First-principles data

Calculations on Pb$_7$SnS$_6$Se$_2$ (P2/m) ((100) plane strained biaxially by +3%, remaining dimensions unchanged) with HSE06 yield a calculated smallest direct gap of 0.746 eV, an energy relative to the unstrained cell of 18.78 meV/atom and a mean in-plane stress, positive in tension of 3.485 GPa. With GAM, we obtain for Cs$_2$Na$_2$ZrSe$_4$ (C222) a calculated smallest direct gap of 2.457 eV. Calculations on Ag2GeS2Se2Zn (Fmm2) with HISS+SOC yield a calculated smallest direct gap of 1.466 eV. Calculations on C10H6S2 (P-1) with M05-2X yield a calculated smallest direct gap of 5.783 eV. With r2SCAN50, we obtain for Tl2SnSeTe (P21/m) (on the lattice of K2SnSeTe) a calculated smallest direct gap of 2.577 eV and a median energy of the optical transitions of 5.184 eV. Calculations on C$_6$H$_3$Cl$_3$ (C2/c) (at a pressure of 4 GPa) with r2SCAN+D3(BJ) yield a calculated smallest direct gap of 3.335 eV. Calculations on orthorhombic MgSiN$_2$ (Pna2$_1$) (at a pressure of 2 GPa) with MN15 yield a calculated smallest direct gap of 7.834 eV and a median energy of the optical transitions of 12.71 eV. In experiments on MgSiN2 (Pna21), the smallest direct gap is 6.35 eV (film, optical transmittance). With HSE06, we obtain for CdHg$_3$Mg$_4$S$_2$Se$_6$ (Cm) ([010] axis strained uniaxially by +1%) a calculated smallest direct gap of 1.172 eV, an energy relative to the unstrained cell of 0.379 meV/atom and a uniaxial stress, positive in tension of 0.468 GPa. With HSE06, we obtain for Zn2PbS3 (P-3m1) a calculated smallest direct gap of 1.938 eV. Calculations on Zr2Sn3S4Se6 (P3m1) with HSE12s yield a calculated smallest direct gap of 1.617 eV. Calculations on ZnSiO$_3$ (Amm2) with HSE06 yield a calculated smallest direct gap of 4.843 eV. Calculations on C$_4$H$_9$Cl$_2$F$_3$O$_3$PSSb (P2$_1$/c) with HSE06+D3(BJ) (remark: doubtful: the cell isn't fully relaxed) yield a calculated smallest direct gap of 5.239 eV and a hole mass (harmonic mean over directions) of 3.448 m_e.